Simulation summary

- Ba<sub>2</sub>MgF<sub>6</sub> (Fm-3m): r2SCAN+rVV10 mass density 5.27 g/cc, energy relative to competing phases 57 meV per atom, E<sub>coh</sub> 5.35 eV/atom
- V6CoSb (Pm-3): DFT-r2SCAN (remark: the magnetic order is undecided) magnetic moment 0.00 μ_B/atom
- Mn<sub>2</sub>RhIr (I4/mmm): DFT-PBE E<sub>form</sub> -0.28 eV/atom
- LaAgAu (Imm2): DFT-r2SCAN mass density 10.15 g/cc, energy relative to competing phases 18 meV per atom, E<sub>coh</sub> 4.03 eV/atom, DOS at the Fermi level 0.75 per eV per atom
- Mg<sub>2</sub>SiS<sub>4</sub> (Pmn2<sub>1</sub>): DFT-r2SCAN V/N 23.3 Å³ per atom
- Sr<sub>2</sub>NiSbO<sub>6</sub> (R-3): DFT-r2SCAN V/N 12.0 Å³ per atom
- BeCo(SeO<sub>3</sub>)<sub>2</sub> (P2<sub>1</sub>): r2SCAN+U V/N 11.8 Å³ per atom
- AgCrP2Se6 (Fdd2): DFT-PBE E<sub>form</sub> -0.19 eV/atom
- CsYO<sub>2</sub> (P6<sub>3</sub>/mmc): DFT-HSE06 magnetic moment 0.00 μ_B/atom
- Ag2MnSe2 (P-3m1): r2SCAN+rVV10 V/N 20.5 Å³ per atom
- Y<sub>2</sub>Te<sub>3</sub> (Pnma), gap: HSE06, wavelength: 589, thickness: 500: r2SCAN+rVV10 with independent particles and HSE06's gap independent-particle electronic dielectric constant 10.71
- CsTcH<sub>8</sub> (P2<sub>1</sub>): DFT-r2SCAN V/N 14.0 Å³ per atom
- NaV<sub>2</sub>F<sub>6</sub> (P312): r2SCAN+U E<sub>form</sub> -3.09 eV/atom
- Mn<sub>3</sub>SbO<sub>6</sub> (R3): r2SCAN+U mass density 5.55 g/cc, energy relative to competing phases 13 meV per atom, DOS at the Fermi level 0.22 per eV per atom
- Gd<sub>3</sub>SnB (Pm-3m): DFT-r2SCAN magnetic moment 0.00 μ_B/atom
- Ti3P (Pm-3n): DFT-r2SCAN magnetic moment 0.00 μ_B/atom
- CsLu2O3(OH) (I4mm): r2SCAN+rVV10 mass density 6.62 g/cc, energy relative to competing phases 163 meV per atom, E<sub>coh</sub> 5.80 eV/atom
- Zr<sub>4</sub>SiP (I422): DFT-r2SCAN E<sub>form</sub> -1.00 eV/atom
- HoOBr (P4/ncc): r2SCAN+rVV10 (remark: 4f levels left out) theoretical band-gap energy 5.05 eV
- KNaTiO3 (C2/c): DFT-HSE06 theoretical minimum direct band gap 5.52 eV, mass density 3.04 g/cc, energy relative to competing phases -31 meV per atom
- LiMgZr<sub>2</sub> (R-3): r2SCAN+rVV10 theoretical band-gap energy 0.00 eV
- MgIn<sub>2</sub>Te<sub>4</sub> (I-42m): r2SCAN+rVV10 magnetic moment 0.00 μ_B/atom
- YNiAl<sub>3</sub> (Pnma): DFT-r2SCAN E<sub>form</sub> -0.63 eV/atom [measured: formation enthalpy -299 kJ/mol (high-temperature direct synthesis calorimetry)]
- ReAl (Pm-3m), (211) slab: DFT-r2SCAN specific surface energy 1.36 J/m²
- VReF<sub>6</sub> (R-3): r2SCAN+U+rVV10 V/N 12.9 Å³ per atom
- LaCuMgS<sub>3</sub> (Cmcm): r2SCAN+rVV10 magnetic moment 0.00 μ_B/atom
- Ba<sub>2</sub>RhH<sub>5</sub> (P4/nmm): DFT-r2SCAN magnetic moment 0.00 μ_B/atom
- Ag<sub>2</sub>Te<sub>2</sub>S<sub>5</sub> (P1), spin-unpolarized: DFT-PBE mass density 4.03 g/cc, E<sub>coh</sub> 2.76 eV/atom
- alpha-PbO2-type SnO<sub>2</sub>: r2SCAN+rVV10 V/N 11.8 Å³ per atom [measured: SnO2 (P42/mnm): volume 11.91 Å³/atom (diffraction)]
- U<sub>4</sub>BeSi<sub>3</sub> (Cmc2<sub>1</sub>): DFT-r2SCAN mass density 11.97 g/cc, E<sub>coh</sub> 5.23 eV/atom, DOS at the Fermi level 1.07 per eV per atom
- Al<sub>2</sub>PbAs<sub>2</sub>Se (R3m): DFT-r2SCAN mass density 5.38 g/cc, energy relative to competing phases 80 meV per atom, E<sub>coh</sub> 3.61 eV/atom
- Yb<sub>2</sub>CuAgSb<sub>2</sub> (P3m1), spin-unpolarized: DFT-r2SCAN E<sub>form</sub> -0.76 eV/atom